Calculated properties

Formula	Space group	System	experiment	Theory	Remark	Result
Be13SnTe14	P3m1	-	-	r2SCAN+rVV10	-	ρ 5.17 g/cm3; formation energy ΔEcp relative to the most competing phases 24 meV/atom; cohesive energy per atom 3.60 eV atom⁻¹
tetragonal HfTi2O6	No. 141	-	-	HSE06	-	calculated Eg 3.66 eV
rhombohedral MgPdF6	No. 148	-	volume = 12.06 Å³/atom (diffraction)	r2SCAN	-	atomic volume 11.9 A^3/atom
MgAl2SiAs4	I-4	-	-	r2SCAN	-	ρ 3.64 g/cm3; formation energy ΔEcp relative to the most competing phases 34 meV/atom; cohesive energy per atom 3.62 eV atom⁻¹
In2AlAsSe3	P2221	-	-	r2SCAN	-	high-frequency dielectric constant 7.70
LiAgMgGeTe4	I-4	gap: HSE06, wavelength: 248, thickness: 500	-	r2SCAN with independent particles and HSE06's gap, at long wavelengths	-	zero-frequency IPA refractive index n(0) 2.69; long-wavelength birefringence in the independent-particle approximation 0.092
cubic WO2	No. 225	temperature: 300	-	Boltzmann equation in the hybrid HSE06	without scattering by spins	mean phonon thermal conductivity at 300 K from Boltzmann transport with the HSE06 hybrid functional 43.86 W m-1 K-1; HSE06 Boltzmann-transport lattice thermal conductivity κl along the poorest-conducting direction at 300 K 43.86 W m-1 K-1; κph anisotropy ratio (max/min, 300 K, HSE06-BTE) 1.00
monoclinic Al3Te5(011) surface	No. 4	-	-	r2SCAN	may be polar	surface energy 0.25 J/m2
monoclinic ScGa3HO5	No. 12	temperature: 300	-	Boltzmann equation in the hybrid HSE06	-	mean phonon thermal conductivity at 300 K from Boltzmann transport with the HSE06 hybrid functional 13.01 W m-1 K-1; HSE06 Boltzmann-transport lattice thermal conductivity κl along the poorest-conducting direction at 300 K 5.59 W m-1 K-1; κph anisotropy ratio (max/min, 300 K, HSE06-BTE) 4.45; mean frequency-normalised phonon linewidth at 300 K from HSE06 Boltzmann transport 1.26 %; proportion of lattice thermal conductivity due to interband phonon tunnelling at 300 K (Boltzmann transport, HSE06) 2.33 %
tetragonal Ta3As2(001) surface	No. 139	-	-	r2SCAN+rVV10	-	surface energy 0.42 J/m2
rhombohedral NiFe2PdO6	No. 146	-	-	r2SCAN+U	-	ρ 6.04 g/cm3; formation energy ΔEcp relative to the most competing phases 37 meV/atom
La2Cu2O5	Pnma	double counting: fixed, kelvin: 600	-	r2SCAN+DMFT at 600 K with a fixed double counting, paramagnetic	-	charge gap of the paramagnetic DMFT solution 0.0 eV; DMFT long-time local moment along one axis in the paramagnetic state, maximum over sites 0.51 μB; largest DMFT instantaneous local moment m_inst along the spin quantisation axis 0.86 μB
cubic Tl3AsSe3	No. 198	temperature: 600, bands: hse06, carriers: holes, doping: 19	-	AMSET without the carriers' screening of phonons (r2SCAN's bands fitted to HSE06's, with spin-orbit coupling)	-	p-type carrier mobility at 600 K computed with AMSET 3 cm²/Vs; second-best-axis μp at 600 K computed with AMSET 3 cm²/Vs; POP share of the total hole scattering rate at 600 K (pure crystal) 97 %; hole POP scattering rate at 600 K (undoped crystal) 311.0 per ps; hole drift mobility μ computed using AMSET at a carrier density of 10¹⁹ cm⁻³ and 600 K 3 cm²/Vs; AMSET-predicted p-type electrical conductivity at a carrier density of 10¹⁹ cm⁻³ and T = 600 K 5 S/cm
Ba12Rh5Ag	C2/m	-	-	r2SCAN+rVV10	-	atomic volume 42.6 A^3/atom
trigonal Na3Li3As2	No. 164	-	-	r2SCAN	-	magnetic moment per atom 0.00 μ_B/atom
orthorhombic AgTe5	No. 63	-	-	r2SCAN+rVV10	-	ρ 7.00 g/cm3; formation energy ΔEcp relative to the most competing phases 21 meV/atom; cohesive energy per atom 2.59 eV atom⁻¹; N(EF) 0.53 per eV per atom
tetragonal Hf2CoCuSn2	No. 122	-	-	HSE06	-	calculated minimum direct energy gap 0.76 eV
monoclinic BaCaN4(111) surface	No. 12	-	-	LDA	-	surface energy 0.47 J/m2
L12 ScAl3	Pm-3m	(110) surface	-	r2SCAN	-	E_vac − EF 4.00 eV
orthorhombic Cr9C7N2(051) surface	No. 38	spin-paired calculation	-	r2SCAN	-	surface energy 3.81 J/m2
triclinic Cu4CdZnP16	No. 2	-	-	r2SCAN+rVV10	-	shear elastic modulus 45 GPa; Young modulus 115 GPa
AlB2-type VB2	No. 191	-	formation enthalpy = -203.9 kJ/mol (hexagonal)	r2SCAN	-	formation energy -0.77 eV atom⁻¹
monoclinic Ti3O4	No. 12	-	-	r2SCAN+U with independent particles and r2SCAN+U's gap	-	spread in the absorption edge across light polarizations 0.15 eV; ε∞ (IPA) 9.99; absorption coefficient at 589 nm 36.90 per μm; photovoltaic efficiency limit for an absorber thickness of 30 nm 8.3 %
Cs3Rb5(SH)4I4	R3m	-	-	r2SCAN+rVV10	-	magnetic moment per atom 0.00 μ_B/atom